Simulation summary

formula; space group; case; functional; remark; result; experiment
MgZn3Se4; R3m; -; SevenNet-0 (machine-learned potential); -; "shear modulus (VRH average) 20.93 GPa; aggregate Young's modulus Y (VRH) 55.61 GPa; elastic constant C11 86.95 GPa; elastic constant C12 39.42 GPa; elastic constant C13 33.81 GPa; elastic constant C33 99.01 GPa"; -
Nb2CN; R-3m; +0.5% biaxial strain in the (10-10) plane; GGA-PBEsol; -; relative change in the (10-10) interplanar spacing -0.319 %; -
barium sulfite; P21/m; -; GGA-PBEsol; -; formation enthalpy -2.3 eV atom⁻¹; formation enthalpy = -282.5 kcal/mol, or -2.45 eV/atom (298 K)
rocksalt cadmium sulfide; Fm-3m; -; DFT-LDA; -; formation enthalpy -0.6 eV atom⁻¹; CdS (ZnS type): formation enthalpy = -162 kJ/mol
Hf3 O8 Si1; C2/m; (010)-plane biaxial strain: +1%; GGA-PBE; -; "lattice parameter a 9.378 Å; b lattice parameter 6.192 Å; c-axis length 4.792 Å; ρ 8.253 g cm⁻³; ⟨dNN⟩ 1.934 Å; minimum first-shell coordination distance d_min of O 1.829 Å"; -
O6 Si2 Ti1; C222; under an applied pressure of 6 GPa; HSE; -; calculated E_gap 6.1 eV; -
Co3 Se1 Sn2 Te1; R3m; (10-10)-plane biaxial strain: -1.5%; GGA-PBEsol; -; "DOS near EF (about ±0.2 eV) 0.636 states/eV per atom; DOS spin polarization near EF 13.76 %; maximum site-projected spin moment 0.239 Bohr magnetons; E_strained − E_unstrained 4.708 meV per atom; mean in-plane stress (negative in compression) -3.053 GPa"; -
Cd3 S2 Se1; Cm; -; GGA-PBEsol; -; CBM effective mass 0.09 m0; -
L10 FePt; P4/mmm; -; WC; -; "DOS near EF (about ±0.2 eV) 0.638 states/eV per atom; ⟨vF⟩ 5.086 10⁵ m/s; DOS spin polarization near EF -36.25 %; maximum site-projected spin moment 2.822 Bohr magnetons"; ordered moment = 2.8 μB (for Fe, by neutron diffraction, on a bulk sample)
Hf3 Si5 Ti2 Zr2; C2; under an applied pressure of 1.5 GPa; r²SCAN; -; "longest Si bond length in the first coordination shell 3.618 Å; volume change -1.159 %"; -
Pt1 Re1 Se2 Te2; Pm; -; r²SCAN+rVV10; -; V/N 23 Å³ per atom; -
MnFe2; C2/m; -0.8% biaxial strain in the (010) plane; GGA-PBEsol; -; "longest Mn bond length in the first coordination shell 2.457 Å; relative change in the (010) interplanar spacing 0.796 %"; -
O5 Ti1 W1; I4mm; -; SCAN; doubtful; mh* (harmonic average over directions) 1.449 m0; -
Al1 Pt1 W6; Pm-3; -; r²SCAN; -; DOS near EF (about ±0.2 eV) 0.378 states/eV per atom; -
Al3 Ga1 In2 N6; Cm; -; GGA-PBE; -; CBM effective mass 0.19 m0; -
Ga7P4As3; Cm; -; GGA-PBEsol; -; calculated direct band gap 1.151 eV; -
N6 Ti1 Zr5; C2/m; uniaxial strain ∥ [001]: +1.5%; PET-OMat-S (machine-learned potential); -; "E_strained − E_unstrained 2.450 meV per atom; stress along the uniaxial loading direction (positive for tension) 4.435 GPa"; -
Al1 Co1 Mn1 Nb1; F-43m; -1.5% equibiaxial strain in (001), other strain components zero; r²SCAN; -; "E_strained − E_unstrained 9.797 meV per atom; mean in-plane stress (negative in compression) -8.394 GPa"; -
Ba2 Cr1 O5 Rh1; Fmmm; -; PBE+U; -; "lattice parameter a 8.105 Å; b lattice parameter 8.306 Å; c-axis length 16.61 Å"; -
Zr2TiPtSi4; Pm; -1% biaxial strain in the (100) plane; r²SCAN; -; "DOS near EF (about ±0.2 eV) 0.388 states/eV per atom; E_strained − E_unstrained 2.357 meV per atom; mean in-plane stress (negative in compression) -2.254 GPa"; -
C6 Eu4 Fe3; R-3m; -; PBE+U; -; formation enthalpy 0.6 eV atom⁻¹; -
tetragonal dimolybdenum boride; -; -; r²SCAN; -; "lattice parameter a 5.545 Å; c-axis length 4.755 Å; ρ 9.209 g cm⁻³; ⟨dNN⟩ 2.378 Å; minimum first-shell coordination distance d_min of Mo 2.378 Å; longest Mo bond length in the first coordination shell 3.031 Å"; a = 5.543 Å (tetragonal), density = 9.2 g/cm³ (tetragonal, 298 K)
RuCo3PtSi10; Imm2; -; r²SCAN; -; DOS near EF (about ±0.4 eV) 0.350 states/eV per atom; -
Hf1 O6 Si1 Sn1; P2; under an applied pressure of 3 GPa; GGA-PBEsol; -; "lattice parameter a 5.452 Å; b lattice parameter 6.291 Å; c-axis length 5.667 Å; ρ 4.056 g cm⁻³; ⟨dNN⟩ 1.750 Å; minimum first-shell coordination distance d_min of Sn 1.918 Å"; -
titanium(III) oxychloride; -; free-standing 2D crystal, in-plane εxx = εyy = -1.2%; GGA-PBE; -; DOS near EF (about ±0.2 eV) 0.485 states/eV per atom; -
ordered SnS0.5Se0.5; R-3m; -; PET-OMat-S (machine-learned potential); without LO-TO splitting; ω_max(Γ) 170 cm-1; -
Fe1 O4; C2/c; -; r²SCAN+D3(BJ); -; V/N 13 Å³ per atom; -
Br1 Cl1 H4 Mn1 O2; Cm; -; HSE; -; calculated E_gap 4.6 eV; -
Al1 La2 Mn1 Se6; P4/mmm; -; GGA-PBE; doubtful; "DOS near EF (about ±0.2 eV) 0.150 states/eV per atom; DOS spin polarization near EF 8.78 %; maximum site-projected spin moment 3.263 Bohr magnetons"; -
Pt2GeSi; Pmn21; -; PET-OMat-S (machine-learned potential); -; V/N 16 Å³ per atom; -
CdZn4S5; P3m1; -2% biaxial strain in the (0001) plane; SevenNet-l3i5+D3(BJ) (machine-learned potential); -; V/N 20 Å³ per atom; -
ordered In0.5Al1.5O3; R-3; -; GGA-PBEsol; -; calculated E_gap 3.7 eV; -